Computed values

HfPd8 in I4/mmm by MS-B86bl -> volume 15.2 Å3/atom
HgZnO₂ in R-3m, -1.6% biaxial strain in the (10-10) plane by hybrid DFT (HSE06) (remark: doubtful: a label or description may not fit the structure that was computed) -> a-axis lattice constant 3.260 Å, lattice constant c 17.83 Å, crystallographic density Dx 9.297 g/cm^3, mean nearest-neighbour distance 2.002 Å, shortest Hg–X distance (X in the first shell) 1.963 Å, longest Hg bond length in the first coordination shell 1.963 Å
MgSc₂Co in P4/mmm by mBEEF -> magnetic moment 0.26 μB per atom
Mn₂Mo₃Pt₂Ni₃ in P4/mmm, -1% biaxial strain in the (110) plane by BEEF-vdW -> magnetic moment 0.78 μB per atom
Hf₃C₂N in P-3m1 by PBEsol+D3(BJ)-ATM -> volume 11.8 Å3/atom
Ta₂TiMo₅ in I4/mmm by DFT (r2SCAN) -> elastic constant C33 392.2 GPa, elastic constant C44 59.40 GPa, Hill-averaged Poisson ratio 0.354, polycrystalline longitudinal elastic wave velocity vl 5.419 km s⁻¹, vt (polycrystal) 2.579 km s⁻¹, θD from elastic constants 342.0 K
YNiCuZn in R3m, -1% uniaxial strain along [11-20] by DFT (r2SCAN) -> a-axis lattice constant 4.163 Å, lattice constant c 13.56 Å, crystallographic density Dx 6.819 g/cm^3, mean nearest-neighbour distance 2.514 Å, shortest Ni–X distance (X in the first shell) 2.419 Å, longest Ni bond length in the first coordination shell 2.995 Å
FeAlSi₂ in Cmcm by DFT (r2SCAN) -> a-axis lattice constant 3.477 Å, lattice constant b 8.325 Å, lattice constant c 7.071 Å, crystallographic density Dx 4.510 g/cm^3, mean nearest-neighbour distance 2.350 Å
Zn₂Sb₂O₇ in C2/m, -1.2% uniaxial strain along [001] by hybrid DFT (HSE06) -> computed E_gap 3.45 eV
Ge3Cl2Br4 in P-3m1 by rev-vdW-DF2 -> electron band mass 0.42 m₀
YPd in Cmcm by DFT (PBEsol) -> volume 21.6 Å3/atom
Zr₃Ir₂Cu in Cmmm by DFT-LDA -> D(E) averaged from about 0.2 eV below to about 0.2 eV above EF 0.646 states/eV per atom
AlB2-type ZrB₂ in P6/mmm, -2% uniaxial strain along [1-100] by DFT (PBEsol) -> D(E) averaged from about 0.2 eV below to about 0.2 eV above EF 0.102 states/eV per atom, E_strain 7.145 meV/atom, axial stress under uniaxial loading (tensile positive) -11.58 GPa
VNiSi3 in Cmmm by DFT (PBEsol) -> D(E) averaged from about 0.2 eV below to about 0.2 eV above EF 0.552 states/eV per atom, spin polarisation in the vicinity of the Fermi level 46.39 %, max. atomic spin moment ms 1.016 Bohr magnetons
RhBiSe in P2₁3, +2% biaxial strain in the (111) plane by sX-LDA -> computed direct band gap 0.824 eV
Y2Si2O7 in Fd-3m, -1% uniaxial strain along [110] by optB88-vdW -> computed direct band gap 5.048 eV
AgRbLi₂Te₂ in P4mm by DFT (r2SCAN) -> volume 29.6 Å3/atom
PdPt₃Sn₈ in Pm-3m by DFT (r2SCAN) -> a-axis lattice constant 6.494 Å, crystallographic density Dx 9.953 g/cm^3, mean nearest-neighbour distance 2.811 Å
VCuGa₂ in P4/mmm by N12 -> volume 13.3 Å3/atom
C₄N₅S₃ in P-1, -1% uniaxial strain along [010] by HSE06+D3(BJ) -> volume 13.5 Å3/atom [lab value: unstrained C4N5S3 (P-1): volume 13.91 Å³/atom (293 K, diffraction)]
La₂Ni₂O₅ in C2/c by DFT (r2SCAN) -> a-axis lattice constant 7.822 Å, lattice constant b 7.771 Å, lattice constant c 7.491 Å, crystallographic density Dx 6.952 g/cm^3, mean nearest-neighbour distance 1.995 Å, conventional-cell β 94.35 °
Ti₄WN₅ in I4/mmm by SCAN+rVV10 -> D(E) averaged from about 0.2 eV below to about 0.2 eV above EF 0.437 states/eV per atom
HfSn₂SSe₅ in P3m1, -1.5% uniaxial strain along [1-100] by r²SCAN+D3(BJ) -> electron band mass 0.41 m₀
ScGa₃N₄ in P-43m, on the lattice of ScAl3N4 by mTASK -> computed E_gap 3.85 eV